Computed values

DFT-r2SCAN predicts that tetragonal lead bismuth oxybromide (P4/mmm) has a calculated smallest valence-to-conduction band separation at the same k-point of 1.57 eV. As measured, PbBiO2Br (alloy, I4/mmm) has a band gap of 2.47 eV (optical absorption edge).